{"formula": "tetragonal SnGe2N4", "sg": "I-42d", "case": "bismuth replacing tin (Bi_Sn), on 1 of 4 sublattice sites", "xc": "HSE", "remark": "doubtful: the moment doesn't fit the electron count, so bands are partly filled on this k-mesh", "calculated largest eigenvalue gap in the neighborhood of the Fermi level [eV]": 0.592, "calculated HOMO-LUMO energy gap ΔEHL [eV]": 0.000, "total spin moment ms of the cell [Bohr magnetons]": 0.750, "maximum local spin moment [Bohr magnetons]": 0.131}
{"formula": "tetragonal Mg2HgZnSe4 (magnesium mercury zinc selenide)", "sg": "I-42m", "xc": "GW (G0W0 from r2SCAN)", "calculated largest eigenvalue gap in the neighborhood of the Fermi level [eV]": 2.157, "calculated HOMO-LUMO energy gap ΔEHL [eV]": 2.157}
{"formula": "trigonal TiSn3S6Se2", "sg": "P-3m1", "case": "neutral missing sulfur atom (V_S) (site 1 of 3), 36-atom host supercell", "xc": "B3PW91", "remark": "doubtful: the cells may differ in a second way, such as a distortion that only some of them made, so their differences needn't come from the stated change", "calculated largest eigenvalue gap in the neighborhood of the Fermi level [eV]": 1.639, "calculated HOMO-LUMO energy gap ΔEHL [eV]": 1.639}
{"formula": "orthorhombic Ga5AlN6 (gallium aluminum nitride)", "sg": "Pmm2", "xc": "TASK", "calculated largest eigenvalue gap in the neighborhood of the Fermi level [eV]": 3.126, "calculated HOMO-LUMO energy gap ΔEHL [eV]": 3.126}
{"formula": "monoclinic Cd2ZnSSe2", "sg": "Pm", "case": "iodine replacing selenium (I_Se) (site 3 of 4), on 1 of 8 sublattice sites", "xc": "HSE", "calculated largest eigenvalue gap in the neighborhood of the Fermi level [eV]": 1.462, "calculated HOMO-LUMO energy gap ΔEHL [eV]": 0.000}
{"formula": "monoclinic Ga2B3N5", "sg": "Cm", "xc": "HSE", "calculated largest eigenvalue gap in the neighborhood of the Fermi level [eV]": 4.239, "calculated HOMO-LUMO energy gap ΔEHL [eV]": 4.239}
{"formula": "monoclinic MgCd3Hg3S7 (magnesium cadmium mercury sulfide)", "sg": "Cm", "case": "gold replacing mercury (Au_Hg) (site 3 of 3), 11.1% Au doping", "xc": "HSE", "calculated largest eigenvalue gap in the neighborhood of the Fermi level [eV]": 1.171, "calculated HOMO-LUMO energy gap ΔEHL [eV]": 0.000}
{"formula": "Mn2InTaO6", "sg": "R3", "case": "S substituting for O (site 1 of 2), 1 in 24", "xc": "LDA", "calculated largest eigenvalue gap in the neighborhood of the Fermi level [eV]": 0.798, "calculated HOMO-LUMO energy gap ΔEHL [eV]": 0.798}
{"formula": "orthorhombic Cd3Se2Te", "sg": "Fdd2", "case": "neutral missing cadmium atom (V_Cd) (site 3 of 3), 24-atom host supercell", "xc": "HISS", "remark": "doubtful: the moment doesn't fit the electron count, so bands are partly filled on this k-mesh", "calculated largest eigenvalue gap in the neighborhood of the Fermi level [eV]": 1.120, "calculated HOMO-LUMO energy gap ΔEHL [eV]": 0.000, "total spin moment ms of the cell [Bohr magnetons]": 1.25, "maximum local spin moment [Bohr magnetons]": 0.398}
{"formula": "monoclinic CsRbAg2ZrTe4", "sg": "P2", "case": "bismuth replacing tellurium (Bi_Te) (site 1 of 2), on 1 of 16 sublattice sites", "xc": "SCAN0", "remark": "doubtful", "calculated largest eigenvalue gap in the neighborhood of the Fermi level [eV]": 1.702}
{"formula": "MgZrTa2O8", "sg": "P2", "case": "neutral Ta vacancy (site 1 of 2), 24-atom cell", "xc": "HSE", "calculated largest eigenvalue gap in the neighborhood of the Fermi level [eV]": 1.676, "calculated HOMO-LUMO energy gap ΔEHL [eV]": 0.394, "total spin moment ms of the cell [Bohr magnetons]": 5, "maximum local spin moment [Bohr magnetons]": 1.104}
{"formula": "trigonal KGeVCl6", "sg": "P312", "xc": "WC", "calculated largest eigenvalue gap in the neighborhood of the Fermi level [eV]": 1.333, "calculated HOMO-LUMO energy gap ΔEHL [eV]": 0.211}
{"formula": "hexagonal NaZnP (sodium zinc phosphide)", "sg": "P63/mmc", "case": "gallium replacing zinc (Ga_Zn), on 1 of 8 sublattice sites", "xc": "DD-RSH-CAM", "remark": "doubtful: a missing or small moment may come from starting with too little spin, or none", "calculated largest eigenvalue gap in the neighborhood of the Fermi level [eV]": 1.276, "total spin moment ms of the cell [Bohr magnetons]": 0.000, "maximum local spin moment [Bohr magnetons]": 0.000}
{"formula": "Mg2Zn6S7Se", "sg": "Cm", "xc": "HSE", "calculated largest eigenvalue gap in the neighborhood of the Fermi level [eV]": 3.187, "calculated HOMO-LUMO energy gap ΔEHL [eV]": 3.187}
{"formula": "OsCd2C6N6", "sg": "P-31m", "xc": "HSE", "calculated largest eigenvalue gap in the neighborhood of the Fermi level [eV]": 3.731, "calculated HOMO-LUMO energy gap ΔEHL [eV]": 3.731}
{"formula": "triclinic CrGe2F6", "sg": "P-1", "xc": "LDA", "remark": "doubtful", "calculated largest eigenvalue gap in the neighborhood of the Fermi level [eV]": 0.604}
{"formula": "tetragonal MnHfAs2O8", "sg": "I-4m2", "xc": "GW (G0W0 from r2SCAN)", "remark": "not the ground state", "calculated largest eigenvalue gap in the neighborhood of the Fermi level [eV]": 4.171, "calculated HOMO-LUMO energy gap ΔEHL [eV]": 4.171}
{"formula": "monoclinic NaTlS3 (sodium thallium sulfide)", "sg": "Cm", "case": "neutral sodium antisite on the thallium site (Na_Tl), 30-atom host supercell", "xc": "r²SCAN", "calculated largest eigenvalue gap in the neighborhood of the Fermi level [eV]": 1.533, "calculated HOMO-LUMO energy gap ΔEHL [eV]": 1.533}
{"formula": "α-TeO2", "sg": "P41212", "case": "V substituting for Te, 1 in 8", "xc": "r²SCAN", "calculated largest eigenvalue gap in the neighborhood of the Fermi level [eV]": 1.421, "calculated HOMO-LUMO energy gap ΔEHL [eV]": 0.978, "observed": "undoped TeO2 (P41212): band gap 3.58 eV (powder, 295 K, diffuse reflectance)"}
{"formula": "In2ZrF6", "sg": "C2/m", "case": "Br substituting for F (site 1 of 2), 1 in 18", "xc": "LDA", "calculated largest eigenvalue gap in the neighborhood of the Fermi level [eV]": 2.694, "calculated HOMO-LUMO energy gap ΔEHL [eV]": 2.694}
{"formula": "double perovskite Sr2GdNbO6", "xc": "HSE", "calculated largest eigenvalue gap in the neighborhood of the Fermi level [eV]": 4.748, "calculated HOMO-LUMO energy gap ΔEHL [eV]": 4.748, "maximum local spin moment [Bohr magnetons]": 6.916}
{"formula": "rock-salt ScN", "case": "germanium replacing scandium (Ge_Sc), on 1 of 27 sublattice sites", "xc": "HSE", "calculated largest eigenvalue gap in the neighborhood of the Fermi level [eV]": 0.956, "calculated HOMO-LUMO energy gap ΔEHL [eV]": 0.000, "observed": "undoped ScN (Fm-3m): band gap 0.9 eV"}
{"formula": "cubic Rb2TiBr6 (rubidium titanium bromide)", "sg": "Fm-3m", "case": "indium replacing titanium (In_Ti), on 1 of 4 sublattice sites", "xc": "GGA-PBEsol", "calculated largest eigenvalue gap in the neighborhood of the Fermi level [eV]": 1.407, "calculated HOMO-LUMO energy gap ΔEHL [eV]": 0.000}
{"formula": "ZrTeSe4", "sg": "C2/m", "case": "neutral Zr vacancy, 36-atom cell", "xc": "HSE06+D3(BJ)", "remark": "doubtful: the cell, or its vacuum, may be too small for this result", "calculated largest eigenvalue gap in the neighborhood of the Fermi level [eV]": 0.793, "calculated HOMO-LUMO energy gap ΔEHL [eV]": 0.793}
{"formula": "tetragonal Na2MnSiSe4", "sg": "P-4", "case": "neutral missing manganese atom (V_Mn) (site 2 of 2), 32-atom host supercell", "xc": "evGW0@r2SCAN", "calculated largest eigenvalue gap in the neighborhood of the Fermi level [eV]": 2.067}
{"formula": "MgCdZn6S8", "sg": "P-42m", "case": "neutral S vacancy (next to 1 Cd and 3 Zn), 32-atom cell", "xc": "GW (G0W0 from r2SCAN)", "calculated largest eigenvalue gap in the neighborhood of the Fermi level [eV]": 2.639, "calculated HOMO-LUMO energy gap ΔEHL [eV]": 2.639}
{"formula": "cubic HfV2O7", "sg": "Pa-3", "case": "bismuth replacing vanadium (Bi_V), on 1 of 8 sublattice sites", "xc": "r2SCAN-L", "calculated largest eigenvalue gap in the neighborhood of the Fermi level [eV]": 1.830, "calculated HOMO-LUMO energy gap ΔEHL [eV]": 1.830}
{"formula": "gray Se", "case": "substitutional germanium atom (Ge_Se), 3.7% Ge doping", "xc": "TASK", "calculated largest eigenvalue gap in the neighborhood of the Fermi level [eV]": 0.493, "calculated HOMO-LUMO energy gap ΔEHL [eV]": 0.022, "observed": "undoped Se (hexagonal, P3121): band gap 1.74 eV (300 K)"}
{"formula": "tetragonal B4P2AsSb", "sg": "P-4m2", "case": "tellurium replacing arsenic (Te_As), on 1 of 8 sublattice sites", "xc": "PBEsol+D3(BJ)", "calculated largest eigenvalue gap in the neighborhood of the Fermi level [eV]": 0.566, "calculated HOMO-LUMO energy gap ΔEHL [eV]": 0.000}
{"formula": "ScAl5N6", "sg": "P31m", "case": "neutral Al vacancy (site 2 of 2), 36-atom cell", "xc": "CAM-B3LYP", "remark": "doubtful", "calculated largest eigenvalue gap in the neighborhood of the Fermi level [eV]": 3.836}
{"formula": "trigonal Cd4HgZnS6 (cadmium mercury zinc sulfide)", "sg": "P3m1", "case": "neutral missing sulfur atom (V_S) (site 2 of 6), 36-atom host supercell", "xc": "HSE", "calculated largest eigenvalue gap in the neighborhood of the Fermi level [eV]": 1.393, "calculated HOMO-LUMO energy gap ΔEHL [eV]": 1.393}
{"formula": "orthorhombic In2GaN3 (indium gallium nitride)", "sg": "C2221", "case": "sulfur replacing nitrogen (S_N) (next to 1 Ga and 3 In), on 1 of 12 sublattice sites", "xc": "HSE", "calculated largest eigenvalue gap in the neighborhood of the Fermi level [eV]": 0.829, "calculated HOMO-LUMO energy gap ΔEHL [eV]": 0.000}